DFT results

* Cd2SSe in Pmn21, +1.2% shear strain between [100] and [010]: Stillinger-Weber (force field) ΔE vs. the undeformed cell 0.434 meV/atom, shear component of the stress tensor 0.434 GPa
* Al2Ir in P4/mmm, biaxial ε∥ = +2%, (001) plane: GGA-PBE εzz (z normal to the (001) plane) -0.748 %
* AlGa3O6 in Cm, biaxial ε∥ = -1.5%, (001) plane: HSE06@PBE computed band gap 4.61 eV [expt.: Al0.5Ga1.5O3 (alloy, monoclinic beta, C2/m): band gap 5.15 eV (film, XPS energy loss onset)]
* GeN4Si2 in Pm, -2.4% biaxial (100) strain at constant perpendicular cell length: GFN1-xTB (tight binding) CBM effective mass 1.23 m_e
* Ge5Si4Sn in I-4: HSE06@PBE computed Eg^dir 1.767 eV
* SSe2TeZn4 in P-42m: PET-OMat-S+D3(BJ) (machine-learned potential) isotropic shear modulus μ (Hill approximation) 26.80 GPa, Hill-averaged Young's modulus 70.09 GPa, elastic tensor component C11 82.32 GPa, elastic tensor component C12 49.18 GPa, elastic tensor component C13 50.18 GPa, elastic tensor component C33 82.63 GPa
* bixbyite O3Sc2: PBE0 computed band gap 6.41 eV [expt.: band gap 6.0 eV (cubic)]
* MgReS6Sr2 in Fm-3m, initial space group I4/mmm: MACE-MPA-0 (machine-learned potential) heat of formation -0.97 eV atom⁻¹
* I2NbS, ultrathin sheet: AM05 valence band maximum below the vacuum level 4.97 eV
* Ga2La in P6/mmm: GGA-PBEsol (remark: without LO-TO splitting) top zone-centre optical mode 249 1/cm
* YBiSbO4Br in I4/mmm: GGA-PBEsol frequency of the lowest Γ-point optical mode (negative values denote imaginary frequencies) 63.35 1/cm
* MoO12W3 in Pmm2, biaxial ε∥ = -0.75%, (100) plane: HSE06@PBE computed Eg^dir 2.012 eV
* tetragonal O3SrZr: GGA-PBE (remark: doubtful) computed band gap 3.67 eV
* Hg5SeTe4 in R3m: GGA-PBEsol mean atomic volume 33.5 Å3/atom
* Cl2KPPb2 in P-6m2: r²SCAN elastic tensor component C13 22.92 GPa, elastic tensor component C33 67.41 GPa, elastic tensor component C44 19.14 GPa
* BrClNa2 in R-3m, biaxial ε∥ = +1%, (10-10) plane: GGA-PBE ΔE vs. the undeformed cell 0.341 meV/atom, ⟨σ∥⟩ (tension positive) 0.396 GPa
* BaMn5O15Sr4 in R-3m: PBE+U maximum local spin moment 3.330 Bohr magnetons
* Fe2Mn in P-3m1, biaxial ε∥ = -1.5%, (0001) plane: LDA a-axis lattice constant 2.365 Å, unit-cell parameter c 5.923 Å, crystal density 9.646 g/cm³, mean distance to the closest neighbouring atom 2.365 Å, min. Mn–1NN distance 2.365 Å, longest Mn–X distance (X = first-shell neighbor) 2.399 Å
* O4SiZr in Cmmm: GGA-PBE frequency of the lowest Γ-point optical mode (negative values denote imaginary frequencies) 144.3 1/cm
* BrHf2PSi2 in P4mm, same cell size and shape as Hf2Si2PCl: GGA-PBE (remark: doubtful) density of states within about 0.2 eV of the Fermi energy 0.175 states/eV per atom
* In2GaAlS6 in R3: GGA-PBE crystal density 4.215 g/cm³, mean distance to the closest neighbouring atom 2.462 Å, a-axis lattice constant 6.384 Å, unit-cell parameter c 17.37 Å, mean distance d_avg of the 4 nearest atoms from the S site 2.566 Å
* FeNaO9P3 in P-6c2: PBE+U net magnetization 0.00 Bohr magnetons per atom
* AuScCl4 in C2/m: PET-MAD-S 1.6 (machine-learned potential) (remark: doubtful: it includes the strain energy of another functional's geometry) heat of formation -1.59 eV atom⁻¹
* W2Co3Ag in R-3m, on the lattice of Ti2Co3Ag: optB88-vdW net magnetization 0.79 Bohr magnetons per atom
* 8H-CSi, biaxial ε∥ = +1.5%, (0001) plane: GFN1-xTB (tight binding) CBM effective mass 0.55 m_e [expt.: unstrained CSi (phase not stated): electron mass 0.6 m_e]
* AuGaSe2 in P-6m2: PET-OMat-S (machine-learned potential) (remark: doubtful: it includes the strain energy of another functional's geometry) heat of formation -0.04 eV atom⁻¹
* HfO8Ti3 in C222: GGA-PBE heat of formation -3.18 eV atom⁻¹
* Al5CuMoW in P4/mmm, biaxial ε∥ = +1.6%, (001) plane: LDA ΔE vs. the undeformed cell 8.690 meV/atom, ⟨σ∥⟩ (tension positive) 5.891 GPa
* NdFeCuSi3 in P-6m2: GGA-PBE net magnetization 0.52 Bohr magnetons per atom
* Ni4Bi3Sb in P-3m1, P-3m1 order with 25% unlike pairs: r²SCAN (remark: doubtful: it includes the strain energy of another functional's geometry) heat of formation -0.05 eV atom⁻¹
* Ag4O4PbSr in C2, biaxial ε∥ = -3%, (010) plane: HSE computed band gap 2.77 eV
* NbO5Ta in Pmm2: GGA-PBE computed band gap 2.04 eV